Q: What does SevenNet-0 (machine-learned potential) give for MnFeNi₆ in P4/mmm, #123 (+1% uniaxial strain along [001])?
A: The strain-induced change in total energy is 0.410 meV per atom and the applied uniaxial stress (σ > 0 for tension) is 1.216 GPa.

Task: estimate the AM05 result for YScTa2O8 in P2 (+1.6% biaxial strain in the (001) plane, other dimensions held).
Answer: calculated energy band gap 4.02 eV

Q: What does DFT-PBE give for ordered Sn₀.₂₅Si₀.₂₅Ge₀.₅ in P3m1, #156 (at 6 GPa)?
A: The density of states within about 0.2 eV of the Fermi energy is 0.094 states/eV per atom.

Task: estimate the PBE+D3(BJ) result for NbSeTe in P-6m2 (P-6m2 order with 35% unlike pairs).
Answer: E_form -0.63 eV/atom

Task: estimate the PBE+U result for CrTa₂O₇ in Cm, #8.
Answer: E_form -2.91 eV/atom

Q: What does DFT-PBEsol give for W₂MoN₃ in R32, #155 (R32 order with 58% unlike pairs)?
A: The mass density is 13.99 g/cm3, the average distance from each atom to its closest neighbor is 2.170 Å, the lattice constant a is 4.924 Å and the c is 17.15 Å.

Q: What does DFT-PBE give for RuCo₅ in P3̄m1, #164 (-3.6% biaxial strain in the (0001) plane)?
A: The density of states within about 0.4 eV of the Fermi energy is 1.044 states/eV per atom, the spin polarisation of the electronic states near the Fermi level is -39.40 %, the largest on-site spin moment is 1.620 μB, the strain-induced change in total energy is 47.33 meV per atom and the ⟨σ∥⟩ (tension positive) is -19.41 GPa.

Task: estimate the PET-OMat-S (machine-learned potential) result for In₂Sb₂AlP₅ in Cm, #8 (remark: doubtful).
Answer: V/N 26.1 Å³/atom

Q: What does PW91 give for TaMoN₂ in P6̄m2, #187 (remark: doubtful: it includes the strain energy of another functional's geometry)?
A: The E_form is -0.93 eV/atom.

Task: estimate the MACE-MPA-0 (machine-learned potential) result for AgAlZr₂O₆ in P4/mmm, #123 (remark: without LO-TO splitting).
Answer: highest optical phonon frequency at Γ 779 1/cm

Task: estimate the DFT-PBEsol result for alpha-aluminium fluoride.
Answer: V/N 11.2 Å³/atom
As measured, it has a volume of 10.92 Å³/atom (diffraction).

Task: estimate the DFT-PBE result for inverse Heusler Mn₂CoSi in F4̄3m, #216 (remark: doubtful).
Answer: E_form -0.38 eV/atom

Task: estimate the SevenNet-l3i5 (machine-learned potential) result for VW in Cmmm, #65.
Answer: minimum optical phonon frequency ω_min at the Γ point (imaginary modes negative) 157.4 1/cm

Task: estimate the MACE-MPA-0+D3(BJ) (machine-learned potential) result for ordered CuIn₀.₅Ga₀.₅O₂ in P3̄m1, #164 (+2.4% biaxial strain in the (0001) plane, other dimensions held) (remark: without LO-TO splitting).
Answer: highest optical phonon frequency at Γ 647 1/cm

Task: estimate the PBE+D3(BJ) result for In6Ga2Se5S3 in P3m1 (+3% uniaxial strain along [1-100]).
Answer: V/N 27.2 Å³/atom

Task: estimate the PET-OMat-S (machine-learned potential) result for Fe₇Ni in C2/m, #12 (-0.8% uniaxial strain along [100]).
Answer: strain-induced change in total energy 0.604 meV per atom and applied uniaxial stress (σ > 0 for tension) -2.126 GPa

Task: estimate the DFT-PBEsol result for K2N2O3S3 in Pm.
Answer: hole conductivity effective mass (directional harmonic mean) 3.823 m0

Task: estimate the PET-MAD-S 1.6+D3(BJ) (machine-learned potential) result for ordered In₀.₅Ga₀.₅S in P6̄m2, #187 (at 1 GPa).
Answer: V/N 23.2 Å³/atom

Q: What does DFT (LDA) give for ScBN2 in P3m1?
A: The E_form is -1.09 eV/atom.

Q: What does r2SCAN+rVV10 give for CdPbSe₂ in P4mm, #99 (at 4 GPa)?
A: The calculated energy band gap is 0.00 eV.

Task: estimate the PBE+D3(BJ) result for InGa₂P₃ in I4̄m2, #119.
Answer: hole conductivity effective mass (directional harmonic mean) 0.193 m0

Task: estimate the DFT-PBEsol result for Ti2Hf3Nb2C7 in Imm2 (+1.5% biaxial strain in the (001) plane).
Answer: lattice constant a 3.214 Å, lattice parameter b 4.549 Å, c 21.95 Å, mass density 9.325 g/cm3, average distance from each atom to its closest neighbor 2.230 Å and shortest C–X distance (X in the first shell) 2.176 Å

Task: estimate the DFT-PBEsol result for a sheet of zirconium disulfide (on the lattice of ZrSe2).
Answer: electron affinity (EA) 5.20 eV

Task: estimate the EAM (force field) result for B2 TiCo.
Answer: V/N 14.2 Å³/atom